{"compound": "CdMo6Se8", "space_group": "R-3", "system": "(10-11) surface", "method": "r2SCAN", "vacuum work function [eV]": 5.11}
{"compound": "ZnBe2S3", "space_group": "Cmc21", "method": "r2SCAN", "enthalpy of formation [eV per atom]": -1.13}
{"compound": "CaPd7", "space_group": "Fm-3m", "system": "(111) surface", "method": "r2SCAN", "adsorption energy E_ads of O at the r2SCAN level [eV]": 0.55, "r2SCAN-calculated adsorption energy E_ads for CO [eV]": -2.32, "atomic oxygen adsorption energy minus CO adsorption energy from the r²SCAN meta-GGA [eV]": 2.866}
{"compound": "CuInSiTe4", "space_group": "I-4", "method": "r²SCAN+rVV10", "V/N [Å³/atom]": 31.0}
{"compound": "TiHg", "space_group": "P4/mmm", "method": "r2SCAN", "elongation of the Wulff shape": 1.14, "flatness of the equilibrium crystal shape": 1, "area-averaged γ of the equilibrium crystal shape (ECS) [J m⁻²]": 1.40, "5 nm particle formation energy [eV per atom]": 0.079, "Wulff shape sphericity Ψ": 0.95}
{"compound": "TlSbSeS", "space_group": "P-1", "method": "r²SCAN+rVV10", "enthalpy of formation [eV per atom]": -0.40}
{"compound": "α-PbO", "method": "r²SCAN+rVV10", "theoretical minimum direct energy gap [eV]": 2.66, "experiment": "smallest direct gap 2.84 eV (300 K, optical absorption)"}
{"compound": "Hg7Cd4MoTe8S4", "space_group": "P1", "method": "r²SCAN+rVV10", "V/N [Å³/atom]": 31.0}